Calculated properties

orthorhombic CoGd2Ir5Pt4 in Immm, No. 71; HISS (remark: doubtful: the cell isn't fully relaxed); DOS within ~0.4 eV of E_F: 0.376 states/eV per atom; near-E_F spin polarization: -13.91 %; largest on-site spin moment: 7.059 μB; enthalpy of mixing ΔH_mix from the P6/mmm end members GdIr3Pt2 and GdCo3Pt2: -29.39 meV atom⁻¹
orthorhombic AuBa4CuMg2Sn4 in Imm2, No. 44; SOGGA11; atomic volume: 36.1 Å3/atom
Te in R-3, at 0.5 GPa; LDA; atomic volume: 31.6 Å3/atom; vs expt.: Te (P3121) at ambient pressure: volume = 33.99 Å³/atom (diffraction)
NbRu7 in P-6m2; HSE; atomic volume: 13.7 Å3/atom
hexagonal AlZn3 in P-6m2, No. 187; MACE-MPA-0 (machine-learned potential) (remark: doubtful: the cell is unstable against strain in DFT); bulk elastic modulus: 67 GPa
ScZnInO4 in Imma; evGW0@r2SCAN; calculated lowest direct bandgap: 4.420 eV
monoclinic Be2Br3I in Cm, No. 8, on the lattice of Be2Cl3I; CAM-B3LYP; calculated bandgap: 8.82 eV
NiPt2Zn in P4/mmm, on the lattice of NiCu2Zn; LDA; magnetic moment: 0.00 Bohr magnetons per atom
rhombohedral aluminum carbide, +2.25% shear strain between [1-100] and [0001]; LDA; ΔE vs. the undeformed cell: 1.951 meV atom⁻¹; shearing stress (τ): 2.478 GPa
tetragonal AgCd3Ir2 in P4/mmm, No. 123; GGA-PBEsol; formation enthalpy: 0.19 eV per atom
monoclinic Ag2GeHgS3Te in Cm, No. 8, +3% biaxial strain in the (001) plane; SevenNet-0 (machine-learned potential); ΔE vs. the undeformed cell: 3.938 meV atom⁻¹; half-trace of the in-plane stress tensor (compression negative): 0.802 GPa
tetragonal HgNaSbTe4 in I-4, No. 82; GGA-PBEsol; elastic tensor component C44: 2.49 GPa
tetragonal Ca2SiTe4 in I-42m, No. 121; GGA-PBEsol; lowest zone-centre optic mode frequency (negative when imaginary): 20.06 cm⁻¹; mean high-frequency relative permittivity: 5.662; long-wavelength refractive index n_∞ averaged over polarisation directions: 2.380
tetragonal Al2KRbSi2 in P4mm, No. 99; r2SCAN+rVV10 (remark: doubtful: it includes the strain energy of another functional's geometry); formation enthalpy: -0.14 eV per atom
tetragonal HgNaO4Sb in I-4, No. 82; MACE-MPA-0 (machine-learned potential) (remark: doubtful: it relaxed to a cell whose proportions differ from the given one's by over 8%); formation enthalpy: -1.20 eV per atom
cubic GaRh7 in Fm-3m, No. 225; r²SCAN; room-temperature resistivity: 8.0 μΩ·cm